## Mg₄As₃P₅ (space group P1)
r2SCAN meta-GGA results
average volume per atom: 24.4 Å³ per atom

## MoTa₇Nb (space group Imm2)
BEEF-vdW results
average volume per atom: 18.0 Å³ per atom

## Ga₆N₂P₃As (space group Cm)
r2SCAN meta-GGA results
average volume per atom: 17.3 Å³ per atom

## Sn₃MoVTe₁₀ (space group Cm)
DFT (PBEsol) results
average volume per atom: 28.2 Å³ per atom

## Ca₂NaNSe (space group P4/mmm)
PET-OMAD-S (machine-learned potential) results
average volume per atom: 20.2 Å³ per atom

## CuAgS (space group Pnma)
PET-OMat-S (machine-learned potential) results
average volume per atom: 18.2 Å³ per atom
experiment: CuAgS (Pmc21): volume = 17.63 Å³/atom (120 K, diffraction)

## Sr₂RaF₆ (space group I4/mmm)
PET-MAD-S 1.6+D3(BJ) (machine-learned potential) results
average volume per atom: 17.8 Å³ per atom

## V4SeS3 (space group Pm)
r2SCAN meta-GGA results
average volume per atom: 14.1 Å³ per atom

## PdHfZr₂Si₄ (space group Pm)
DFT (PBEsol) results
average volume per atom: 16.6 Å³ per atom

## Au₂CuMg₄Ge (space group C2/m)
DFT (PBEsol) results
average volume per atom: 17.0 Å³ per atom

## SnSr₂Ba₂S₅ (space group Cm)
PET-OMat-S (machine-learned potential) results
average volume per atom: 29.9 Å³ per atom

## Ir₄Mg (space group I4/m)
DFT (PBEsol) results
average volume per atom: 14.3 Å³ per atom